Simulation summary

- Ca4CSeI2 (C2/m): DFT-r2SCAN harmonic average of the effective mass of holes over crystal directions 2.067 m_e
- BiISe (No. 62), +1.6% [010] uniaxial strain, lateral dimensions fixed: DFT (LDA) (remark: doubtful) harmonic average of the effective mass of holes over crystal directions 0.690 m_e
- ordered CdS0.5Se0.5 (No. 24), under biaxial strain of +2% in the (001) plane, other dimensions fixed: DFT-r2SCAN harmonic average of the effective mass of holes over crystal directions 0.291 m_e, E_strain 6.696 meV atom⁻¹, average in-plane stress (tensile positive) 2.173 GPa
- ordered Hf0.75Ti0.25O2 (No. 21): LAK (remark: doubtful) harmonic average of the effective mass of holes over crystal directions 3.095 m_e
- Hf2MgO6Zn (No. 146): DFT (LDA) (remark: doubtful) harmonic average of the effective mass of holes over crystal directions 2.250 m_e
- chalcopyrite CuGaTe2 (I-42d): DFT-PBE (remark: doubtful: the gap is so narrow that the bands may be inverted) harmonic average of the effective mass of holes over crystal directions 0.066 m_e [lab value: CuGaTe2 (I-42d): hole mass = 0.65 m_e (powder, doped, 300 K, density-of-states mass from measured Seebeck and Hall data)]
- h-BN, -3% (0001) biaxial strain: vdW-DF (remark: doubtful) harmonic average of the effective mass of holes over crystal directions 1.127 m_e
- AlNa3P2 (No. 15), -1.5% (001) biaxial strain: DFT-r2SCAN harmonic average of the effective mass of holes over crystal directions 1.518 m_e, E_strain 1.946 meV atom⁻¹, average in-plane stress (tensile positive) -0.892 GPa